First-principles data

We ran DFT-r2SCAN on Mg6CdHf(BO3)6 in R-3 and found that its cell volume per atom is 11.1 Å³ per atom.
When ordered Ba0.5Ca0.5TiO3 in P4/mmm, no. 123 is calculated with DFT-HSE06, the cell volume per atom is 12.0 Å³ per atom.
When AlTiN2 in R-3m is calculated with DFT-r2SCAN, the cell volume per atom is 8.9 Å³ per atom.
When FeMo7(P2O7)8 in P-1, no. 2 is calculated with r²SCAN+U, the cell volume per atom is 13.0 Å³ per atom.
When hexagonal YGaO3 in P63cm is calculated with HSEsol, the cell volume per atom is 12.0 Å³ per atom.
When ScTaOs2 in Fm-3m, no. 225 is calculated with DFT-r2SCAN, the cell volume per atom is 16.1 Å³ per atom.
When MgTi4Co5 in R-3m, no. 166 is calculated with r²SCAN+rVV10, the cell volume per atom is 13.1 Å³ per atom.
When Li2GeTe3 in Imm2, no. 44 is calculated with r²SCAN+rVV10, the cell volume per atom is 29.7 Å³ per atom.
When ZrSn4O10 in P-1, no. 2 is calculated with DFT-r2SCAN, the cell volume per atom is 12.3 Å³ per atom.
When Zr5Ge3 in P6_3/mcm, no. 193 is calculated with r²SCAN+rVV10, the cell volume per atom is 19.7 Å³ per atom.
When CdGe2O5 in Cmcm, no. 63 is calculated with DFT-HSE06, the cell volume per atom is 11.8 Å³ per atom.
When NaInO2 (sodium indate) in R-3m, no. 166 is calculated with DFT-HSE06, the cell volume per atom is 12.4 Å³ per atom.
We ran DFT-r2SCAN on Ti(CO3)2 (titanium(IV) carbonate) in P2_1/c, no. 14 (non-spin-polarized) and found that its cell volume per atom is 11.6 Å³ per atom.
We ran r²SCAN+rVV10 on Zr3GeO8 in I-42m, no. 121 and found that its cell volume per atom is 10.9 Å³ per atom. In the lab, it shows a volume of 10.91 Å³/atom (diffraction).
When InOsO4 in P2/c, no. 13 is calculated with DFT-r2SCAN, the cell volume per atom is 11.8 Å³ per atom.
We ran DFT-r2SCAN on Y4In2O9 in P2_1/c, no. 14 and found that its cell volume per atom is 14.7 Å³ per atom.